First-principles data

| crystal | symmetry | functional | result | experiment |
|---|---|---|---|---|
| YPa3Pt4 | P-1 | r2SCAN meta-GGA | maximum on-site magnetic moment 0.21 μ_B; Js 0.00 T; abs(P(EF)) 0.00 %; min(E_non-FM) − EFM -5 meV per magnetic atom | - |
| Ti3Si2 | #194 | PBEsol, harmonic | softest optical mode frequency at q = 0 in GGA-PBEsol (negative if unstable) 99 cm^-1; GGA-PBEsol frequency of the top Gamma-point phonon excluding the LO shift 479 cm^-1; lowest phonon frequency at cell-doubling q-points (PBEsol, negative if imaginary) 63 cm^-1; largest imaginary phonon frequency from PBEsol (shown as negative, 0 if none) 0 cm^-1; PBEsol highest phonon frequency ω_max 479 cm^-1; average phonon frequency (PBEsol) 267 cm^-1 | - |
| LiSiB6 | Cmce | r2SCAN meta-GGA | density ρ 2.35 g/cm³; cohesive energy 5.65 eV per atom | - |
| In2BP3O12 | #176 | r2SCAN meta-GGA | net magnetization 0.0 Bohr magnetons per atom | - |
| Cu2ZnSiTe2Se2 | #5 | r2SCAN meta-GGA | E_f -0.3 eV per atom | - |
| (10-10) Li2ZnF4 surface | #148 | r2SCAN meta-GGA | surface formation energy 0.4 J m⁻² | - |
| CsLa2AgTe4 | P21/c | the study of doping limits (r2SCAN+rVV10, against HSE06's band edges) | Fermi-level limit for hole doping, measured upward from the top of the valence band 0.82 eV; upper limit of the Fermi level under n-type doping, measured down from the CBM 0.64 eV; lower of the n-type and p-type doping limits 0.64 eV | - |
| C15 ThIr2 | - | r2SCAN meta-GGA | average vacancy-set energy 1.23 eV | - |
| Ni3Cu2 | #166 | r2SCAN meta-GGA | E_f 0.0 eV per atom | - |
| Sr4La2Co2TiO11 | Immm | r2SCAN meta-GGA | atomic volume 14 A^3/atom | - |
| KMoN2 | C2/c | r2SCAN+rVV10 | atomic volume 18 A^3/atom | - |
| La5Th3Ge6 | #1 | r2SCAN meta-GGA | atomic volume 28 A^3/atom | - |
| (001) Pd9Au2Hg2InSb2 surface | #38 | RPBE | oxygen adsorption energy calculated with the RPBE functional 2.88 eV | - |
| Mn2Fe3Ge3 | P63/mmc | r2SCAN meta-GGA | density ρ 7.72 g/cm³; signed distance to the hull of all other phases (positive above) 67 meV/atom; cohesive energy 4.08 eV per atom; D(EF) 0.48 per eV per atom | - |
| CsThSbTe | #160 | r2SCAN+rVV10 | density ρ 6.15 g/cm³; signed distance to the hull of all other phases (positive above) 75 meV/atom; cohesive energy 4.31 eV per atom | - |
| CdAs2O6 | #193 | r2SCAN+rVV10 | atomic volume 11 A^3/atom | CdAs2O6 (P-31m): volume = 10.91 Å³/atom (293 K, diffraction) |